Task: estimate the r²SCAN+rVV10 result for GeSb2SeTe3 in R3m.
Answer: volume 29.7 Å3/atom

Task: estimate the OFR2 result for Sc2InSb in R-3m.
Answer: electronic density of states near the Fermi level (within about 0.2 eV) 0.441 states/eV per atom and mean Fermi velocity ⟨vF⟩ 5.277 10⁵ m/s

Task: estimate the GGA-PBEsol result for trimanganese silicide in P4/mmm (remark: doubtful: the cells may be in different spin or electronic states, so their differences needn't come from the stated change).
Answer: maximum spin magnetic moment on a single atom 1.430 Bohr magnetons
When Mn3Si (Fm-3m) is measured, the ordered moment is 1.72 μB (single crystal, for Mn, single-crystal neutron diffraction).

Q: What does GGA-PBEsol give for zinc-blende indium nitride (-1.2% biaxial strain in the (001) plane)?
A: The lowest Γ-point phonon frequency excluding acoustic modes (imaginary reported as negative) is 452.7 cm^-1, the average κL at 300 K is 117.4 W/m·K, the lattice thermal conductivity perpendicular to the c axis at 300 K is 114.2 W/m·K, the lattice contribution to the c-axis thermal conductivity at 300 K is 123.7 W/m·K and the orientation-averaged phonon thermal conductivity at 300 K for isotopically pure material is 118.8 W/m·K.
As measured, unstrained InN (P63mc) has a thermal conductivity of 1.2 W/(cm K). As measured, unstrained InN (wurtzite, P63mc) has a thermal conductivity of 1 W/(cm K) (300 K).

Task: estimate the GGA-PBEsol result for SrB2C2 in I4/mcm (remark: without LO-TO splitting).
Answer: highest Γ-point phonon frequency 1261 cm^-1

Q: What does TM give for ScGa2AlN4 in P2/m?
A: The formation energy per atom is -0.86 eV/atom.

Q: What does r²SCAN give for TaNi5 in P-62m (-4.5% uniaxial strain along [0001]) (remark: without LO-TO splitting)?
A: The highest Γ-point phonon frequency is 342 cm^-1.

Task: estimate the r²SCAN result for CdPbS2 in P4/mmm.
Answer: a 4.054 Å, length of lattice vector c 5.729 Å, mass density 6.766 g/cm^3 and mean distance to the closest neighbouring atom 2.864 Å